Calculated properties

According to PBE, trigonal ordered Mg0.5Zn0.5O (space group P3m1) (P3m1 ordered phase, 50% dissimilar pairs) has a calculated band-gap energy of 1.83 eV. Experiment gives Mg0.5Zn0.5O (alloy, P63mc) a band gap of 4.5 eV (film).
At the HSE06 level, orthorhombic TiC2O6 (space group C222) shows a calculated band-gap energy of 4.38 eV.
According to r²SCAN, 2H-BaMnO3 (space group P63/mmc) has a calculated band-gap energy of 1.09 eV.
At the PBE level, hexagonal Nb-Mn-Fe compound NbMnFe4 (space group P-6m2) shows a calculated band-gap energy of 0.00 eV.
At the HSE06@PBE level, orthorhombic ordered Ga0.2Al0.8Sb (space group Imm2) shows a calculated band-gap energy of 1.51 eV. In the lab, Ga0.2Al0.8Sb (alloy, F-43m) shows a band gap of 1.49 eV (300 K, cast ingot, p-type 8.6e17 to 2.8e18 cm-3, optical).
At the PBEsol level, rhombohedral ordered PbS0.5Se0.5 (space group R-3m) shows a calculated band-gap energy of 0.37 eV. As measured, PbS0.5Se0.5 (alloy, Fm-3m) has a band gap of 0.33 eV (300 K).
At the GW (G₀W₀@PBE) level, hexagonal ordered W0.5Mo0.5S2 (space group P-6m2) ((0001) biaxial strain, ε = -3%) shows a calculated band-gap energy of 1.34 eV. Measurements on unstrained W0.5Mo0.5S2 (alloy, P63/mmc) find a band gap of 1.4 eV (photoluminescence at ambient conditions).
According to r²SCAN, tetragonal MgHgZn2Te4 (magnesium mercury zinc telluride) (space group P-4m2) has a calculated band-gap energy of 1.21 eV.